First-principles data

| Crystal | Space group | System | lab value | Functional | Volume [Å3/atom] |
|---|---|---|---|---|---|
| SrGeO3 | P-1 | - | SrGeO3 (C2/c): volume 15.91 Å³/atom (293 K, diffraction) | r2SCAN | 16.2 |
| hexagonal BaThCd$_4$ | P6/mmm | - | - | r2SCAN | 30.1 |
| cubic Li$_6$ZnCl$_8$ | Fm$\bar{3}$m | - | - | HSE06 | 18.0 |
| D024 HfPd$_3$ | - | - | volume 15.57 Å³/atom (diffraction) | r2SCAN | 15.7 |
| hexagonal K$_3$P (tripotassium phosphide) | P6$_3$/mmc | - | - | HSE06+D3 | 32.1 |
| LuWO4 | P-1 | no spin | - | r2SCAN+U | 12.4 |
| trigonal WMo$_2$O$_8$ | P$\bar{3}$m1 | - | - | r2SCANh | 15.6 |
| foordite (tin niobate) | - | - | volume 12.87 Å³/atom (diffraction) | r2SCAN | 13.0 |
| orthorhombic Hf$_3$Zn$_5$ | Cmcm | - | - | r2SCAN+rVV10 | 16.6 |
| monoclinic RuTaO$_4$ | C2/m | - | - | r2SCAN | 11.2 |
| cubic BiPtS | P2$_1$3 | - | - | r2SCAN | 21.4 |
| beta-europium(II) orthosilicate | - | - | Eu2SiO4 (Pnma): volume 14.10 Å³/atom (diffraction) | r2SCAN | 13.8 |
| hexagonal Nb$_5$CuSn$_3$ | P6$_3$/mcm | - | - | r2SCAN | 18.3 |
| tetragonal Sc$_6$In$_2$O | P4/mmm | - | - | r2SCAN | 20.0 |
| VO2(B) | C2/m | - | volume 11.42 Å³/atom (diffraction) | r2SCAN | 11.3 |
| monoclinic Ti$_2$W$_2$C$_3$ | C2/m | - | - | r2SCAN | 11.2 |